Compound & Symmetry & experiment & Method & Incompressibility [GPa] \\
\hline
Mg$_2$CdV$_2$O$_8$ & Cmce & - & r2SCAN & 115 \\
NaSnCl$_3$ & R3c & - & r²SCAN+rVV10 & 12 \\
GeTe & P2$_1$3 & GeTe (R3m): bulk modulus 36.7 GPa (resonant ultrasound spectroscopy at room temperature) & r²SCAN+rVV10 & 23 \\
BaPb$_3$O & P4/nmm & - & r2SCAN & 45 \\
PdCu3Be4 & I4/mmm & - & r2SCAN & 161 \\
Ca4VO5 & I4/m & - & r²SCAN+U & 126 \\
Lu2SnO & P4/nmm & - & r²SCAN+rVV10 & 96 \\
Ba$_2$ZnNpO$_6$ & Fm-3m & - & r²SCAN+U & 124 \\
La3Mo2O10 & P1 & - & r²SCAN+U & 97 \\
In2Sn2Bi & Cmcm & - & r2SCAN & 42 \\
CsCl-type CoGa & - & - & r2SCAN & 186 \\
scacchite (MnCl$_2$) & R-3m & bulk modulus 17.8 GPa & r²SCAN+U+rVV10 & 24 \\
NaCuO$_2$ & Pnnm & - & r2SCAN & 74 \\
MgGaTiN$_3$ & Cc & - & r2SCAN & 162 \\
K$_3$VO$_4$ & Pnma & - & r²SCAN+rVV10 & 41 \\
LiV2O5 & Cmc21 & - & r²SCAN+U & 75 \\